- Sc5Zr3N8 [No. 166]: r2SCAN meta-GGA ε″ (interband, 3 eV) 2.9, ε″ (interband, 5 eV) 5.6
- calcium nitride fluoride [No. 141]: r2SCAN meta-GGA electron eff. mass (ab plane) 0.47 mₑ, electron effective mass along c 0.31 mₑ
- Re2O7 [P212121]: r2SCAN+rVV10 computed band gap E_g 3.16 eV
- CaSc5Se6 [No. 12]: r2SCAN meta-GGA ⟨V_Bader⟩(Ca) 12.7 Å3, ⟨V_Bader⟩(Sc) 11.8 Å3, ⟨V_Bader⟩(Se) 30.3 Å3
- ZnTi2(PO4)3 [R-3c]: r2SCAN+U Ti NQCC (absolute value) 26.1 MHz, highest NQR transition frequency for Ti 5.60 MHz, EFG V_zz (P) 1.08 ×10²¹ V/m², EFG asymmetry parameter η at the P site 0.54
- CuAu2Sn4 [No. 12]: r2SCAN meta-GGA density of states at the Fermi energy including spin-orbit interaction 0.31 per eV per atom
- Cu3WSe4 [No. 215]: r2SCAN meta-GGA wavelength at the reflectance minimum 400 nm, R_min at the reflectivity dip 29 %
- Cs6V3Br14 [P3]: r2SCAN+U+rVV10 Curie point T_c 1.9 K, T_MF 2.4 K, Weiss temperature 2.2 K, spin-wave bandwidth 1.1 meV
- YCu2Sb2O4S2 [No. 139]: r2SCAN+rVV10 Sb–O nearest-neighbor distance 2.15 Å, Cu–S nearest-neighbor distance 2.33 Å, Y–O nearest-neighbor distance 2.34 Å
- Ag2HgSnTe4 [No. 121]: r2SCAN+rVV10 g(E_F) 0.009 per eV per atom
- rhombohedral lanthanum manganite: r2SCAN+U average volume per atom 12.1 Å³ per atom; vs lab value: volume 11.60 Å³/atom (diffraction)
- Y2MgPt2 [P4/mbm]: r2SCAN meta-GGA Y 4d PDOS at E_F (states/eV/Y atom) 0.93, Pt 5d PDOS at E_F (states/eV/Pt atom) 0.15
- silver hexafluorotantalate [No. 132]: r2SCAN meta-GGA average volume per atom 14.7 Å³ per atom; vs lab value: volume 14.98 Å³/atom (diffraction)
- BaZrF6 [R-3]: r2SCAN shifted to the HSE06 gap direct optical absorption onset E_onset at 1 μm⁻¹ 9.12 eV, computed absorption onset relative to the band gap 0.16 eV, direct optical absorption onset E_onset at 10 μm⁻¹ 9.17 eV, α_direct at λ = 589 nm 0.00 per μm, ideal PCE at 0.5 μm absorber thickness (direct transitions only) 0.0 %
- In12GaSn3 [No. 123]: r2SCAN meta-GGA ε″ (interband, 0.5 eV) 113, ε″ (interband, 0.75 eV) 76, ε″ (interband, 1 eV) 42, ε″ (interband, 1.25 eV) 48, ε″ (interband, 1.5 eV) 37, ε″ (interband, 2 eV) 19
- LaNiRh2 [No. 166]: r2SCAN meta-GGA ε″ (interband, 0.5 eV) 79, ε″ (interband, 0.75 eV) 68, ε″ (interband, 1 eV) 55, ε″ (interband, 1.25 eV) 56, ε″ (interband, 1.5 eV) 42, ε″ (interband, 2 eV) 25
- TlGa2F9 [No. 150]: r2SCAN meta-GGA ΔE_hull 25 meV atom⁻¹, atomisation energy per atom 3.88 eV atom⁻¹, D_calc 5.62 g/cm3, energy of formation including the spin-orbit interaction -2.567 eV atom⁻¹
- La4BiAs2Se [No. 10]: r2SCAN+rVV10 C11 117 GPa, C12 35.2 GPa, C13 49.3 GPa, C22 117 GPa, C23 49.5 GPa, C33 103 GPa
- MgPa4O10 [I4/m]: r2SCAN meta-GGA ⟨V_Bader⟩(Mg) 5.4 Å3, ⟨V_Bader⟩(Pa) 15.4 Å3, ⟨V_Bader⟩(O) 12.6 Å3
- Ca2Pd6P3 [No. 189]: r2SCAN meta-GGA ω_p 2.97 eV, Fermi velocity v_F (rms) 4.90 ×10⁵ m/s, interconnect figure of merit ρλ 28.4 ×10⁻¹⁶ Ω m², minimum unscreened plasma frequency 2.63 eV, maximum plasma energy ħω_p 3.55 eV, ρλ product along the best axis 19.5 ×10⁻¹⁶ Ω m²
- CaFe4O6 [Cmcm]: r2SCAN+U compression modulus 169 GPa
- Ba6Mn5O15 [R32]: r2SCAN+U dE_g/dP 3.9 meV/GPa, computed V(dE_g/dV) -0.40 eV, computed direct band gap deformation potential ∂E_g,dir/∂ln V -0.46 eV, logarithmic derivative of the magnetic moment with respect to volume 0.27, bulk modulus under hydrostatic loading 104 GPa
- AgAuCl6 [No. 12]: r2SCAN+rVV10 effective hole mass for density of states calculations 3.9 mₑ, N_v at room temperature 1.9e+20 per cm³, energy separation ΔE to the next valence band 0.56 eV
- SrAmHfTiO6 [No. 216]: r2SCAN+U O NQCC (absolute value) 0.505 MHz, highest NQR transition frequency for O 0.149 MHz